First-principles data

Compound	Symmetry	Case	Functional	Remark	Result	lab value
WNbS4	P-6m2, No. 187	+1.6% biaxial strain in the (0001) plane, other dimensions held	vdW-DF-C09	-	near-Fermi-level density of states (DOS, window half-width ≈ 0.2 eV) 0.449 states/eV per atom; strain energy 8.201 meV/atom; mean in-plane normal stress in the tension-positive convention 4.281 GPa	-
NaCl-type GaN	-	-	MS2	-	average volume per atom 9.3 Å^3/atom	GaN (P63mc): volume 11.52 Å³/atom (diffraction)
ZnSiN2	R3m, No. 160	-	DFT-LDA	doubtful	effective mass of electrons 0.27 mₑ	-
Li	Im-3m	-	DFT (PBE)	-	near-Fermi-level density of states (DOS, window half-width ≈ 0.2 eV) 0.480 states/eV per atom; Fermi velocity averaged over the Fermi surface 8.394 10⁵ m/s; G_Hill 4.32 GPa; polycrystalline Young's modulus (Hill) 11.75 GPa; elastic tensor component C11 15.09 GPa; elastic tensor component C12 13.57 GPa	shear modulus 4.24 GPa (bcc, 298 K), Young's modulus 7.82 GPa (acoustic pulse-echo), C11 13.5 GPa (bcc, 298 K), C12 11.4 GPa (bcc, 298 K)
BiSbSeTe2	R3m, No. 160	+2.4% biaxial strain in the (0001) plane	PBE0@PBE	doubtful: the step to a band edge, which was taken from another method's bands, may not hold here	calculated band gap 0.29 eV	-
ZnCdSeTe	P3m1, No. 156	-	DFT-LDA	without LO-TO splitting	ω_max(Γ) 193 1/cm	-
Ge2ZrSiO6	P4/mmm	-	DFT (PBE)	-	average volume per atom 12.0 Å^3/atom	-
MoCrO6	P4mm, No. 99	-	PET-OMat-S (machine-learned potential)	-	average volume per atom 14.6 Å^3/atom	-
Zn4SSe2Te	P3m1, No. 156	-	r2SCAN meta-GGA	-	average volume per atom 23.3 Å^3/atom	-
Si2GeC	P-4m2, No. 115	-1.6% uniaxial strain along [110]	GFN1-xTB (tight binding)	-	average volume per atom 16.2 Å^3/atom	-
Zr2SrBaO6	P4/mmm, No. 123	-2.4% biaxial strain in the (110) plane, other dimensions held	DFT (PBE)	-	average distance from each atom to its closest neighbor 2.225 Å; smallest first-neighbour distance of barium 2.902 Å; longest center-to-vertex distance in the Ba coordination polyhedron 2.974 Å	-
In6Se5S	-	2D form, -1% uniaxial strain along a shortest lattice vector	r2SCAN+D3(BJ)	-	calculated lowest direct band-gap energy E_dir 2.205 eV	-